First-principles data

## Ga2SeS2 in Cmc21
r2SCAN+rVV10 results
V/N: 21.2 A^3/atom

## PbHf7O15 in #4
r2SCAN results
V/N: 12.2 A^3/atom

## ScCdSbTe in P4/mmm
r2SCAN+rVV10 results
V/N: 26.6 A^3/atom

## CeCoGa in #12
PBEsol results
V/N: 17.6 A^3/atom

## KNaPt4Al8 in #156
r2SCAN results
V/N: 21.4 A^3/atom

## Li6Cu4MgZn4Si5S20 in I-4
r2SCAN results
V/N: 18.8 A^3/atom

## CdSiSb2 in I-42d
r2SCAN results
V/N: 30.3 A^3/atom

## MgCoTi2O6 in #146
HSE06 results
V/N: 10.2 A^3/atom

## Cs6K2Zr4Ti12O35Te in #1
r2SCAN results
V/N: 18.1 A^3/atom

## Na2W3S4 in R-3
r2SCAN results
V/N: 18.6 A^3/atom

## LiTa(BO3)2 in #148
r2SCAN+U results
V/N: 9.8 A^3/atom

## Lu6Ta3C8 in #162
r2SCAN results
V/N: 13.9 A^3/atom

## Cd2SnGeN4 in I-4
r2SCAN results
V/N: 14.3 A^3/atom

## Ti10Sn2C9 in #166
r2SCAN results
V/N: 11.7 A^3/atom

## HgBe7Te8 in P-42m
r2SCAN results
V/N: 24.1 A^3/atom

## RbTa2SbO8 in #13
r2SCAN+rVV10 results
V/N: 14.0 A^3/atom

## Rb2NaLiYb4I12 in C2/m
r2SCAN+rVV10 results
V/N: 42.0 A^3/atom

## GdBiZr6O16 in #119
r2SCAN results
V/N: 11.7 A^3/atom

## cubic perovskite LiBaH3
r2SCAN results
V/N: 12.8 A^3/atom

## Ni6TiO8 in #63
HSE06 results
V/N: 9.7 A^3/atom

## MnFeGe in #62
r2SCAN results
V/N: 13.3 A^3/atom

## GaAlO3 in C2/c
HSE06 results
V/N: 9.8 A^3/atom

## YHf5Zr10O29F in #1
r2SCAN results
V/N: 12.3 A^3/atom

## ScRhO3 in #14
r2SCAN results
V/N: 10.7 A^3/atom

## PrClF2 in Pnma
r2SCAN+rVV10 results
V/N: 17.6 A^3/atom

## Li4Pt21Cu14 in #12
r2SCAN results
V/N: 13.7 A^3/atom

## Ba2SrBeO4 in #165
r2SCAN+rVV10 results
V/N: 16.4 A^3/atom

## BeGaAsTe in #31
r2SCAN+rVV10 results
V/N: 22.4 A^3/atom

## Zr5C4 in #12
r2SCAN results
V/N: 14.6 A^3/atom

## Hf2In2N in P-3m1
r2SCAN results
V/N: 18.2 A^3/atom

## SrY5V6O24 in #119
r2SCAN+U results
V/N: 13.7 A^3/atom

## TaC in #139
r2SCAN results
V/N: 11.5 A^3/atom
experiment: TaC (Fm-3m): volume 11.04 Å³/atom (diffraction)